Simulation summary

formula & symmetry & theory & compression modulus [GPa] & experimental value \\
\hline
Pd(AsF6)2 & P-1 & r²SCAN+rVV10 & 28 & - \\
TiRu4Al3 & Im-3m & r2SCAN & 225 & - \\
Hg2CdZnS4 & I-4 & r²SCAN+rVV10 & 67 & - \\
BaRuGa3 & Pm-3m & r2SCAN & 82 & - \\
VBr3 & P-1 & r²SCAN+U+rVV10 & 19 & - \\
Hf2CdN & Cmcm & r2SCAN & 145 & - \\
C15 TaV2 & - & r2SCAN & 208 & bulk modulus = 194 GPa (resonant ultrasound spectroscopy) \\
Zr6Zn23Si & Fm-3m & r2SCAN & 114 & - \\
LiAlZrO4 & Imma & r2SCAN & 129 & - \\
Hf4BN2 & C2/m & r2SCAN & 191 & - \\
LiYGe & P-62m & r²SCAN+rVV10 & 65 & - \\
C15 ScAl2 & - & r2SCAN & 95 & - \\